Crystal & Space group & Case & lab value & Theory & Remark & Result \\
\hline
hexagonal ordered Cd$_{0.5}$Zn$_{0.5}$S & P6$_3$mc & (10$\bar{1}$0) face, t$_{film}$ = 10.4 Å & - & DFT-HSE06 & - & theoretical smallest direct gap 2.212 eV \\
orthorhombic CuBaF$_4$ & Cmc2$_1$ & - & volume = 14.46 Å³/atom (diffraction) & DFT-PBEsol & - & volume 14.3 Å³ per atom \\
Ru2PAs & Pmc21 & (010) surface, 6.5 Å film & - & MACE-MPA-0 (machine-learned potential) & - & surface energy 1.73 J/m² \\
ε-FeSi & P2$_1$3 & - & smallest direct gap = 0.07 eV (cubic FeSi (B20), single crystal, 7 K, spectroscopic ellipsometry) & DFT-HSE06 & doubtful: the step to a band edge, which was taken from another method's bands, may not hold here & theoretical smallest direct gap 1.434 eV \\
rhombohedral ordered LiTa$_{0.75}$Nb$_{0.25}$O$_3$ & R3 & - & - & DFT-PBE & doubtful & mean electron mass 1.26 electron masses \\
Ta3N5 & Cmcm & (010) surface, 10.2 Å film & - & HSE06@PBE & - & theoretical band gap 2.59 eV \\
InSb$_3$Te$_6$ & - & nanosheet & - & DFT-PBEsol & doubtful & electron affinity 4.65 eV \\
monoclinic AlGa$_2$Li$_3$O$_6$ & C2/m & (100) face, t$_{film}$ = 4.3 Å & - & MACE-MPA-0 (machine-learned potential) & - & surface energy 1.46 J/m² \\
rhombohedral GeIn$_2$Te$_4$ & R$\bar{3}$m & nanosheet, 2-layer & - & r²SCAN+rVV10 & - & mean distance to the nearest neighbour 2.903 Å; height between the outermost atoms 23.94 Å; mean spacing of the layers 13.60 Å \\
ThCr2Si2-type BaRu2As2 & I4/mmm & neutral Ru vacancy, 25-atom cell & - & DFT (LDA) & - & density of states within about 0.4 eV of the Fermi level 0.485 states/eV per atom \\
rhombohedral GeSi$_{13}$ & R3m & $\mathrm{Ge_{Si}}^{0}$ defect (site 7 of 13), Si-rich limit, 42-atom supercell & - & PET-OMat-S (machine-learned potential) & - & defect formation energy -0.01 eV \\
trigonal ordered In$_{0.5}$Al$_{0.5}$N & P3m1 & (11$\bar{2}$0) face, t$_{film}$ = 5.0 Å & In0.5Al0.5N (alloy, wurtzite, P63mc): optical gap = 2.56 eV (film, sputtered on sapphire, degenerate n-type 10^20-10^21 cm-3, Burstein-Moss shifted) & DFT-HSE06 & - & theoretical band gap 1.72 eV \\